Formula, Space group, Case, Functional, Remark, Result, lab value
TlLi2I3, P-4m2, -, HSE06, -, theoretical band gap 3.7 eV, -
Nb2ReZn, P4/mmm, -, HSEsol, -, density of states within about 0.2 eV of the Fermi level 0.536 states/eV per atom; mean Fermi velocity 4.336 10⁵ m/s; shear modulus (Hill average) 76.89 GPa; Young's modulus (Hill average) 205.7 GPa; elastic constant C11 338.3 GPa; elastic constant C12 162.4 GPa, -
Co3Cr2VTa6, Immm, -, optB86b-vdW, -, theoretical band gap 0.0 eV, -
AlCuTa, Imma, -, r²SCAN, -, lattice constant a 4.915 Å; lattice constant b 5.047 Å; lattice constant c 6.926 Å; density 10.50 g/cm³; mean distance to the nearest neighbour 2.601 Å, -
cristobalite-type PNO, I212121, "-3% (010) biaxial strain, out-of-plane dimension fixed", SCAN, -, theoretical smallest direct gap 6.173 eV, -
PbRaSO6, P312, -, HISS+SOC, without LO-TO splitting, highest zone-center phonon 788 cm⁻¹, -
V2Sn, I4/mmm, at 9 GPa, HSE06, -, volume 15 Å³ per atom, -
LaCdRbF6, P312, -, LDA, -, volume 20 Å³ per atom, -
Cd2GeSiBi4, I-4, under an applied pressure of 3 GPa, r²SCAN, without LO-TO splitting, highest zone-center phonon 313 cm⁻¹, -
W2B, I4/mcm, -0.75% biaxial strain in the (110) plane, AM05, -, theoretical band gap 0.0 eV, "unstrained W2B (I4/mcm): band gap 0 eV (a metal, no gap)"
L12 GaFe3, Pm-3m, -, r2SCAN+rVV10, -, theoretical band gap 0.0 eV, -
PbZn4Te3Se2, C2/m, -, r2SCAN+SOC, -, theoretical band gap 0.0 eV, -
Zn3CdMg2S6, P3m1, -, LDA, -, electron effective mass 0.24 electron masses, -
PtNi3O6, R3, -, BLYP+U, -, largest spin moment on one atom 1.796 μB, -
HgAg2GeS4, I-42m, -3% (001) biaxial strain, LDA, without LO-TO splitting, highest zone-center phonon 384 cm⁻¹, -
zinc-blende CdSe, F-43m, -, r2SCAN+D3(BJ), -, theoretical band gap 1.0 eV, band gap 1.67 eV (zincblende)
Sc4As3S, Cmmm, -2% biaxial strain in the (001) plane, HISS, -, volume 19 Å³ per atom, -
anatase-type zirconium dioxide, -, -, r2SCAN+D3(BJ), -, energy relative to the Pnma structure 0.18 meV/atom, -
Zr2CN4, P-3m1, -, PBEsol, -, elastic constant C13 115.5 GPa; elastic constant C33 320.1 GPa; elastic constant C44 15.08 GPa; Poisson's ratio (Hill average) 0.408; longitudinal speed of sound in a polycrystal 6.676 km/s; transverse speed of sound in a polycrystal 2.633 km/s, -
B8 barium oxide, -, "ε_[1-100] = -1.2%, uniaxial", B3LYP, without LO-TO splitting, highest zone-center phonon 428 cm⁻¹, unstrained BaO (Fm-3m): highest zone-centre phonon 146 cm⁻¹ (infrared TO mode)
In2S3 (indium(III) sulfide), C2/m, -, r²SCAN, -, static dielectric constant 26, "In2S3 (β, I41/amd): static permittivity 13.5 (300 K, n-type)"
Ga2CuAsS2, I-4m2, "ε_[100] = +1%, uniaxial", PBEsol, -, volume 20 Å³ per atom, -
Mo3Nb2, C2/m, -, PET-OMat-S (machine-learned potential), -, shear modulus (Hill average) 72.29 GPa; Young's modulus (Hill average) 195.5 GPa; Poisson's ratio (Hill average) 0.352; longitudinal speed of sound in a polycrystal 5.794 km/s; transverse speed of sound in a polycrystal 2.769 km/s; elastic Debye temperature 362.8 K, "Nb0.4Mo0.6 (alloy, bcc, Im-3m): Debye temperature 429 K (calorimetric)"
Cu2HgGeS2Se2, Fmm2, on the lattice of Cu2HgSnS2Se2, HLE17, -, theoretical band gap 0.3 eV, -
ScBa2O4, I4/mmm, -, AM05, -, formation energy -3.0 eV per atom, -
KSrCO3F, P-6m2, -2% biaxial strain in the (0001) plane, PBEsol, -, "energy relative to the unstrained cell 5.877 meV/atom; mean in-plane stress, positive in tension -2.759 GPa", -
AlGa2InP4, P-42m, -, PBEsol, -, lowest optical phonon at the zone centre (negative if imaginary) 77.75 cm⁻¹; mean electronic relative permittivity 10.26; long-wavelength refractive index (mean over directions) 3.203, -
FeB-type hafnium monosilicide, -, -, PBEsol, -, volume 17 Å³ per atom, volume 16.97 Å³/atom (diffraction)
LaRu2SiAs, I4mm, -, MS-PBEl, -, volume 18 Å³ per atom, -
CdPb4S3Se2, I4mm, +1.5% (110) biaxial strain, MACE-MPA-0 (machine-learned potential), without LO-TO splitting, highest zone-center phonon 219 cm⁻¹, -
Sr4ZnO5, I4, -, PBEsol, -, theoretical band gap 2.6 eV, -
Be2TeSe, Cmmm, -, r²SCAN, -, hole mass (harmonic mean over directions) 0.473 m_e; highest zone-centre vibration of the computed cell 539.0 cm⁻¹; energy of mixing from BeSe and BeTe in the P42/mnm structure 22.16 meV/atom, -